Computed values

HfFe3B2 in P6/mmm, hexagonal, no spin by DFT-r2SCAN => calculated bandgap energy 0.0 eV
K2TeCl2F4 in I4/mmm, tetragonal by r²SCAN+rVV10 => calculated bandgap energy 3.1 eV
KHgAs in P6_3/mmc, hexagonal by DFT-HSE06 => calculated bandgap energy 0.0 eV; vs experiment: band gap 0.14 eV (single crystal, thermal activation fit of resistivity)
Li5CrMn3Sb4 in Cm by DFT-r2SCAN => calculated bandgap energy 0.4 eV
KAt in Pm-3m, cubic by DFT-HSE06 => calculated bandgap energy 3.2 eV
B2 KCl by GW (G0W0 from r²SCAN) => calculated bandgap energy 8.3 eV; vs experiment: KCl (rock-salt, Fm-3m): band gap 8.5 eV (approximate)
Ba4CuO5 in Cmcm, orthorhombic by DFT-r2SCAN => calculated bandgap energy 1.0 eV
CsB2F7 in P-1 by r²SCAN0 => calculated bandgap energy 11.5 eV
YCuSe2 in Pnma, orthorhombic by DFT-HSE06 => calculated bandgap energy 2.2 eV
GdSeF in P4/nmm, tetragonal by DFT-PBE => calculated bandgap energy 0.9 eV
TlSiBO4 in R-3, rhombohedral by DFT-PBE => calculated bandgap energy 3.8 eV
CaLu3N3 in Pm-3m, cubic, no spin by DFT-r2SCAN => calculated bandgap energy 0.0 eV